Calculated properties

| Compound | Symmetry | System | Theory | Remark | Cell volume per atom [A^3/atom] | experiment |
|---|---|---|---|---|---|---|
| InAlPSb | P3m1 | - | MACE-MPA-0 (machine-learned potential) | - | 28 | - |
| Ni2PAs | P-6m2 | - | LDA | - | 13 | - |
| Ga<sub>2</sub>SeTe<sub>2</sub> | R-3m, rhombohedral | - | PBE+D3(BJ) | - | 24 | - |
| InS | P6<sub>3</sub>/mmc, hexagonal | initial space group P63/mmc | optB86b-vdW | - | 27 | InS (Pnnm): volume 23.29 Å³/atom (diffraction) |
| Li<sub>4</sub>SnCO<sub>6</sub> | C2, monoclinic | 16 GPa | PET-OMat-S (machine-learned potential) | - | 9 | - |
| β-CrPO4 | Cmcm | -1.5% biaxial strain in the (001) plane | r2SCAN | not the ground state | 10 | unstrained CrPO4 (Imma): volume 11.74 Å³/atom (diffraction) |
| ordered Hf<sub>0.25</sub>Zr<sub>0.75</sub>O<sub>2</sub> | P-4m2, tetragonal | - | PBE | - | 11 | - |
| CdI2-type MgI<sub>2</sub> | - | - | PBE+D3(BJ) | - | 34 | volume 34.18 Å³/atom (150 K, diffraction) |
| ordered W<sub>0.5</sub>Mo<sub>0.5</sub>C | P6<sub>3</sub>/mmc, hexagonal | (0001) plane strained biaxially by -0.75% | PET-OMat-S (machine-learned potential) | - | 10 | - |
| MnFe<sub>2</sub>Co<sub>4</sub>Ni<sub>5</sub> | Pmmm, orthorhombic | [001] axis strained uniaxially by +2.4% | PBEsol | - | 11 | - |
| SmLaRh<sub>2</sub>Pt<sub>2</sub> | Imm2, orthorhombic | (001) plane strained biaxially by -1.5% | MACE-MPA-0 (machine-learned potential) | - | 19 | - |
| spinel Co<sub>3</sub>O<sub>4</sub> | - | 1.5 GPa | PET-OMat-S+D3(BJ) (machine-learned potential) | - | 9 | Co3O4 (Fd-3m) at ambient pressure: volume 9.43 Å³/atom (301 K, diffraction) |
| MoSSe | P-6m2, hexagonal | - | PET-OMAD-S+D3(BJ) (machine-learned potential) | - | 17 | - |
| hexagonal Ni<sub>2</sub>In | P6<sub>3</sub>/mmc, hexagonal | - | PBEsol | - | 13 | volume 13.56 Å³/atom (diffraction) |
| corundum-type Ga<sub>2</sub>O<sub>3</sub> | - | - | LDA | - | 10 | Ga2O3 (C2/m): volume 10.44 Å³/atom (273 K, diffraction) |
| NaAuCl2 | P4/mmm | - | PET-OMat-S (machine-learned potential) | - | 22 | - |
| LaGa<sub>3</sub> | Pm-3m, cubic | - | PET-OMat-S (machine-learned potential) | - | 22 | - |
| ordered Cd<sub>0.5</sub>Hg<sub>0.5</sub>Se | P-4m2, tetragonal | - | PBE | - | 30 | - |
| Al<sub>6</sub>PAs<sub>3</sub>Sb<sub>2</sub> | P3m1, trigonal | - | PET-OMat-S (machine-learned potential) | - | 25 | - |
| AuPdSn<sub>2</sub> | P-3m1, trigonal | - | PBEsol | - | 21 | - |
| Bi<sub>3</sub>Te<sub>2</sub>Se | P3m1, trigonal | (0001) plane strained biaxially by +0.5% | GFN1-xTB (tight binding) | - | 30 | - |
| Heusler LiAg<sub>2</sub>In | - | [111] axis strained uniaxially by +2% | r2SCAN | - | 18 | unstrained LiAg2In (Fm-3m): volume 17.72 Å³/atom (diffraction) |
| BaSr<sub>2</sub>Pb<sub>3</sub>O<sub>9</sub> | P4/mmm, tetragonal | - | r2SCAN | - | 15 | - |
| CoNiGe<sub>2</sub> | Pmc2<sub>1</sub>, orthorhombic | (100) plane strained biaxially by -2% | r2SCAN | - | 13 | - |
| Li<sub>2</sub>PdGa | F-43m, cubic | - | MACE-MPA-0 (machine-learned potential) | - | 14 | - |
| C<sub>2</sub>Si | P3m1, trigonal | (0001) plane strained biaxially by -2.4% | Tersoff (force field) | - | 9 | - |
| TiMoSe<sub>2</sub>S<sub>2</sub> | P-6m2, hexagonal | (0001) plane strained biaxially by -1% | PBE+D3(BJ) | - | 19 | - |
| NbIrCoNi | Pmmm, orthorhombic | - | TPSS | - | 13 | - |
| rhombohedral Sb | R-3m | -2.25% biaxial strain in the (10-10) plane | PET-OMat-S (machine-learned potential) | - | 31 | unstrained Sb (R-3m): volume 30.14 Å³/atom (diffraction) |
| alpha-AuO<sub>2</sub>F<sub>6</sub> | - | - | r2SCAN+D3(BJ) | - | 13 | volume 13.06 Å³/atom (diffraction) |
| Cs2TaNbO6 | P4/mmm | - | PBEsol | - | 14 | - |
| rutile MgF2 | P42/mnm | - | PET-OMat-S (machine-learned potential) | - | 11 | volume 10.73 Å³/atom (diffraction) |